ordered GeS₀.₅Te₀.₅ [Cm] (+2.4% strain applied along the [100] axis) was studied in GGA-PBE, where its volume equals 25.2 A^3/atom.

Ta₂VN₃ [P-6] ((0001) biaxial strain, ε = -2.25%) was studied in GGA-PBE, where its volume equals 10.4 A^3/atom.

In2HfZrSi2 [P-3m1] was studied in GGA-PBE, where its volume equals 19.5 A^3/atom.

Within PET-MAD-S 1.6 (machine-learned potential), In4AsPSb2 [Pm] is found to have a volume of 30.7 A^3/atom.

Within PBEsol+D3(BJ), ordered GaTe₀.₂₅Se₀.₃₇₅S₀.₃₇₅ [P3m1] is found to have a volume of 23.3 A^3/atom.

Within PET-MAD-S 1.6 (machine-learned potential), Au₄InGe [P-6m2] is found to have a volume of 18.6 A^3/atom.

Sn₃HfF₁₀ [Pmmm] was studied in SevenNet-0 (machine-learned potential), where its volume equals 13.9 A^3/atom.

HfZrO4 [P-4m2] (at 5 GPa) was studied in GGA-PBE, where its volume equals 11.0 A^3/atom.

CoFeGa₄O₈ [F-43m] (under 9 GPa) was studied in GGA-PBEsol, where its volume equals 10.0 A^3/atom.

wurtzite ZnO [P6₃mc] was studied in CHGNet 0.3.0 (machine-learned potential), where its volume equals 12.4 A^3/atom. Measurements on ZnO (P63mc) find a volume of 11.90 Å³/atom (293 K, diffraction).

Within r²SCAN, ordered MnGa₀.₅Al₀.₅In [P4mm] (remark: not the ground state) is found to have a volume of 18.6 A^3/atom.

BaAg₂Se₂ [I4/mmm] ((001) biaxial strain, ε = -1%) was studied in GGA-PBE, where its volume equals 25.2 A^3/atom.

Within GGA-PBE, Y₃Sc₂InN₆ [P3m1] is found to have a volume of 13.4 A^3/atom.

In3GaSe4 [P3m1] (+2% uniaxial strain along [11-20]) was studied in SevenNet-l3i5+D3(BJ) (machine-learned potential), where its volume equals 28.7 A^3/atom.

Within PET-MAD-S 1.6 (machine-learned potential), ordered Sn₀.₁Ge₀.₁Si₀.₈C [R3m] is found to have a volume of 11.1 A^3/atom.

Within r2SCAN+D3(BJ), VMo₃Te₂S₆ [Pm] (-0.8% strain applied along the [100] axis) is found to have a volume of 19.8 A^3/atom.